Calculated properties

r2SCAN meta-GGA run on ScFe3N (space group P4/mmm) finished: atomic volume = 12.2 Å^3/atom
r²SCAN+U run on Fe3O4F (space group #9) finished: atomic volume = 10.7 Å^3/atom
r2SCAN meta-GGA run on Sc5Hf2C2N5 (space group #166), spin-restricted finished: atomic volume = 11.8 Å^3/atom
r²SCAN+U run on NaCuMnO4 (space group #74) finished: atomic volume = 10.8 Å^3/atom
DFT (PBE) run on NdRuSi3 (space group #107) finished: atomic volume = 17.8 Å^3/atom
HSEsol run on NdAgTe2 (space group P-3m1) finished: atomic volume = 29.2 Å^3/atom
r²SCAN+rVV10 run on LuCuS2 (space group #62) finished: atomic volume = 19.4 Å^3/atom; vs expt.: volume 20.06 Å³/atom (diffraction)
r2SCAN meta-GGA run on Ba2Cd(CN)6 (space group C2) finished: atomic volume = 21.2 Å^3/atom
r2SCAN meta-GGA run on Cs2LiVS4 (space group #70) finished: atomic volume = 31.2 Å^3/atom; vs expt.: volume 29.98 Å³/atom (diffraction)
r2SCAN meta-GGA run on La2Co2O5 (space group #121) finished: atomic volume = 13.8 Å^3/atom
r2SCAN meta-GGA run on K4MgP2 (space group #166) finished: atomic volume = 36.5 Å^3/atom
r²SCAN+D4 run on C3H2N2Cl12 (space group #1) finished: atomic volume = 23.1 Å^3/atom
PBE0 run on cubic perovskite RbHgF3 (space group Pm-3m) finished: atomic volume = 19.0 Å^3/atom; vs expt.: volume 17.86 Å³/atom (diffraction)
r2SCAN meta-GGA run on Bi3O3(OH)F2 (space group #1), spin-restricted finished: atomic volume = 16.4 Å^3/atom
r2SCAN meta-GGA run on La3Rh4Ge4 (space group #71) finished: atomic volume = 20.5 Å^3/atom
r²SCAN+rVV10 run on BiBO3 (space group P6322) finished: atomic volume = 13.0 Å^3/atom; vs expt.: BiBO3 (P21/c): volume 13.07 Å³/atom (diffraction)
r2SCAN meta-GGA run on LiLaSnP2 (space group #62) finished: atomic volume = 24.5 Å^3/atom
r²SCAN+U run on W2Mo2N3F9 (space group P1) finished: atomic volume = 15.4 Å^3/atom
r2SCAN meta-GGA run on TiTaV2C4 (space group #139) finished: atomic volume = 9.8 Å^3/atom
r2SCAN meta-GGA run on MnVO3 (space group #148) finished: atomic volume = 10.4 Å^3/atom
r²SCAN+rVV10 run on BaZrSe3 (barium zirconium selenide) (space group #63) finished: atomic volume = 27.4 Å^3/atom
r2SCAN meta-GGA run on TiHg (space group P4/nmm) finished: atomic volume = 19.0 Å^3/atom; vs expt.: TiHg (P4/mmm): volume 18.29 Å³/atom (diffraction)
DFT (PBEsol) run on CsNaSn2Se5 (space group #9) finished: atomic volume = 30.7 Å^3/atom
r2SCAN meta-GGA run on CaZn2F6 (space group #193) finished: atomic volume = 13.1 Å^3/atom